Task: estimate the DFT (LDA) result for Pb$_{3}$STe$_{2}$ (Immm) (+1.5% biaxial strain in the (010) plane).
Answer: calculated bandgap energy 0.42 eV

Q: What does TM give for MoMnRuZn (F-43m) (on the lattice of MoMnFeZn)?
A: The calculated bandgap energy is 0.00 eV.

Task: estimate the DFT (LDA) result for ordered Ba$_{1.5}$Sr$_{0.5}$SiO$_{4}$ (Amm2).
Answer: calculated bandgap energy 3.37 eV

Q: What does hybrid DFT (HSE06) give for Cs$_{2}$UO$_{2}$Br$_{4}$ (cesium uranyl bromide) (C2/m)?
A: The calculated bandgap energy is 3.36 eV.

Q: What does AM05 give for RbCl$_{2}$ (I4/mmm) (+3% biaxial strain in the (110) plane, other dimensions held)?
A: The calculated bandgap energy is 2.54 eV.

Q: What does HSE06+D3(BJ) give for C$_{8}$H$_{6}$N$_{2}$S$_{6}$ (P2$_{1}$/c) (at 1.5 GPa)?
A: The calculated bandgap energy is 0.92 eV.

Task: estimate the hybrid DFT (HSE06) result for CoRh$_{6}$Ni (I4/mmm).
Answer: calculated bandgap energy 0.00 eV

Q: What does DFT (r2SCAN) give for GdO$_{2}$ (Fm$\bar{3}$m)?
A: The calculated bandgap energy is 0.00 eV.

Q: What does BEEF-vdW give for Ti2Al3Ir3 (R-3m)?
A: The calculated bandgap energy is 0.00 eV.

Q: What does hybrid DFT (HSE06) give for Fr$_{2}$KInCl$_{6}$ (Fm$\bar{3}$m)?
A: The calculated bandgap energy is 5.04 eV.

Q: What does DFT (r2SCAN) give for ordered Mg$_{0.25}$Cd$_{0.75}$Se$_{0.75}$Te$_{0.25}$ (Pmm2) (-1% biaxial strain in the (001) plane)?
A: The calculated bandgap energy is 0.00 eV.

Task: estimate the HSE06+D3 result for CBrAs (R3m).
Answer: calculated bandgap energy 3.99 eV

Q: What does GW (G₀W₀@PBEsol) give for SrTaNO$_{2}$ (Ima2) (-1.5% biaxial strain in the (001) plane)?
A: The calculated bandgap energy is 1.81 eV.
Measurements on unstrained SrTaNO2 (perovskite, I4/mcm) find an optical gap of 2.1 eV (powder, 298 K, diffuse reflectance onset).

Task: estimate the HISS result for Co$_{2}$Ga$_{2}$Se$_{5}$ (P$\bar{3}$m1) (at 1.5 GPa).
Answer: calculated bandgap energy 0.00 eV

Task: estimate the DFT (LDA) result for ordered Hf$_{0.5}$Zr$_{0.5}$S$_{1.75}$Se$_{0.25}$ (P3m1).
Answer: calculated bandgap energy 0.36 eV

Q: What does GW (G₀W₀@PBE) give for CSe$_{2}$ (carbon diselenide) (Cmce) (at 0.5 GPa)?
A: The calculated bandgap energy is 4.06 eV.

Q: What does DFT (r2SCAN) give for Nb$_{3}$Ta$_{2}$Mo$_{2}$ (R$\bar{3}$m) (on the lattice of Nb3Ru2Mo2)?
A: The calculated bandgap energy is 0.00 eV.

Q: What does DD-r²SCANH give for C$_{4}$H$_{10}$Te (P1)?
A: The calculated bandgap energy is 4.89 eV.

Q: What does DFT-PBEsol give for ordered In$_{0.6}$Ga$_{0.4}$As$_{0.6}$Sb$_{0.4}$ (I$\bar{4}$m2) (-0.8% uniaxial strain along [100])?
A: The calculated bandgap energy is 0.00 eV.

Task: estimate the hybrid DFT (HSE06) result for La$_{2}$Pd$_{4}$Al$_{3}$Si (P$\bar{4}$m2) (+2.4% biaxial strain in the (100) plane).
Answer: calculated bandgap energy 0.00 eV

Task: estimate the rev-vdW-DF2 result for WNb$_{2}$S$_{6}$ (P$\bar{6}$m2) (at 1 GPa).
Answer: calculated bandgap energy 0.00 eV

Task: estimate the hybrid DFT (HSE06) result for ordered Ta$_{0.5}$Nb$_{0.5}$BiP (Pm).
Answer: calculated bandgap energy 0.00 eV

Task: estimate the GW (G₀W₀@r²SCAN) result for C14H12F4Br2N2 (P21/c).
Answer: calculated bandgap energy 6.11 eV

Q: What does DFT (r2SCAN) give for Pb2Hg2SSe3 (P3m1)?
A: The calculated bandgap energy is 0.58 eV.

Task: estimate the hybrid DFT (HSE06) result for SrLaRu$_{2}$Ge$_{2}$ (P4mm) (+2.25% shear strain between [100] and [001]).
Answer: calculated bandgap energy 0.00 eV

Q: What does DFT (r2SCAN) give for SrSn$_{2}$NiF$_{8}$ (P2/m)?
A: The calculated bandgap energy is 2.18 eV.

Q: What does PBEsol+DMFT give for Cd$_{4}$Cu$_{2}$S$_{5}$O (C2/m) (on the lattice of Ca4Cu2S5O)?
A: The calculated bandgap energy is 0.00 eV.

Q: What does PBEsol+DMFT give for ordered Zr$_{0.75}$Ti$_{0.25}$Bi (P3m1)?
A: The calculated bandgap energy is 0.00 eV.

Task: estimate the hybrid DFT (HSE06) result for Ni$_{2}$Ti$_{3}$O$_{8}$ (C2/m).
Answer: calculated bandgap energy 3.07 eV

Q: What does hybrid DFT (HSE06) give for Ti3Co7 (C2/m) (at 10 GPa)?
A: The calculated bandgap energy is 0.00 eV.

Q: What does M06-SX give for beta-tin selenide (+1.5% biaxial strain in the (001) plane)?
A: The calculated bandgap energy is 0.75 eV.
Experiment gives unstrained SnSe (orthorhombic Pnma layered) a band gap of 0.83 eV (295 K, near-infrared absorption spectroscopy).

Task: estimate the hybrid DFT (HSE06) result for LiBaYICl$_{5}$ (P1).
Answer: calculated bandgap energy 5.23 eV